rev-vdW-DF2 run on TiMoS2Te2 (space group P-6m2) finished: N(E) within ~0.2 eV of E_F = 0.669 states/eV per atom
MACE-MPA-0+D3(BJ) (machine-learned potential) run on cubic SnHfCaSrO6 (space group F-43m) finished: formation enthalpy = -3.00 eV atom⁻¹
GGA-PBE run on rhombohedral TiCdO3 (space group R3c), in the MnTiO3 lattice finished: average nearest-neighbor distance = 1.925 Å, mean distance between the cadmium site and the 6 closest atoms = 2.317 Å
PET-OMAD-S (machine-learned potential) run on monoclinic Ti8Si7Ge (space group P2/m), uniaxially strained by -1.2% along [100] finished: volume = 14.2 A^3/atom
MEAM (force field) run on rock-salt TiN (space group Fm-3m), -2% uniaxial strain along [001] finished: lowest zone-center optical phonon frequency (negative if imaginary) = 523.7 cm⁻¹
MACE-MPA-0 (machine-learned potential) run on monoclinic NiPdPt2Si4 (space group Pm), (100) plane strained biaxially by +1.2% finished: strain-induced change in total energy = 3.355 meV atom⁻¹, mean in-plane normal stress in the tension-positive convention = 3.058 GPa
GFN1-xTB (tight binding) run on tetragonal GeSi9 (space group I-4m2), uniaxially strained by -0.8% along [100] finished: volume = 22.1 A^3/atom
PET-MAD-S 1.6+D3(BJ) (machine-learned potential) run on tetragonal Rb5PH2 (space group P4/mmm) finished: volume = 36.7 A^3/atom
r²SCAN run on hexagonal MnTe (space group P63/mmc) (remark: doubtful: the result may owe much to the strain of another method's geometry) finished: maximum local spin moment = 4.107 μ_B; vs measured: ordered moment = 4.62 μB (for Mn, at 2 K, by neutron diffraction, on a single crystal)
HSE run on monoclinic ZrSi5N8 (space group Pm) finished: theoretical E_g^dir = 3.941 eV
LDA run on trigonal CoCu (space group P3m1) (remark: doubtful: it includes the strain energy of another functional's geometry) finished: formation enthalpy = 0.10 eV atom⁻¹
PET-MAD-S 1.6+D3(BJ) (machine-learned potential) run on tetragonal Al2InSb3 (space group I-4m2) finished: volume = 30.7 A^3/atom
GGA-PBE run on hexagonal Fe5Mn3Sc4 (space group P63/mmc) finished: cell length a = 4.879 Å, unit-cell edge length c = 16.26 Å
GGA-PBEsol run on monoclinic MoZr2HfN4 (space group C2/m) finished: N(E) within ~0.2 eV of E_F = 0.207 states/eV per atom
GGA-PBEsol run on hexagonal CuNa2LiTe2 (space group P-6m2) finished: density = 4.333 g/cm³, average nearest-neighbor distance = 2.821 Å, cell length a = 4.476 Å, unit-cell edge length c = 8.211 Å, mean distance between the tellurium site and the 3 closest atoms = 2.584 Å
GGA-PBE run on FeNiB2 (space group Amm2), -1.2% biaxial strain in the (001) plane finished: net magnetic moment μ = 0.29 μB/atom
GGA-PBE run on Sc5Ga2N7 (space group R-3m), +1.5% biaxial strain in the (0001) plane, other dimensions held finished: effective mass of electrons = 0.40 m_e
PET-OMat-S (machine-learned potential) run on Be3MgS2Se2 (space group R3m) finished: lowest zone-center optical phonon frequency (negative if imaginary) = 49.94 cm⁻¹
PET-OMat-S (machine-learned potential) run on rhombohedral In3AlO6 (space group R3), (0001) plane strained biaxially by +0.8% finished: volume = 12.1 A^3/atom
GGA-PBE run on tetragonal GaPb (space group I-4m2) finished: avg. Fermi velocity v_F = 10.14 10⁵ m/s
rev-vdW-DF2 run on tetragonal Si5C4Ge (space group I-4) finished: lowest zone-center optical phonon frequency (negative if imaginary) = 222.6 cm⁻¹
EAM (force field) run on Cu3Au-type Au3Pd finished: bulk elastic modulus = 174 GPa
LDA run on SnSSe (space group P-3m1), +1% biaxial strain in the (0001) plane finished: hole effective mass (harmonic mean over directions) = 0.588 m_e
LDA run on orthorhombic Sn2ZrHfO8 (space group Pmmm) finished: hole effective mass (harmonic mean over directions) = 1.713 m_e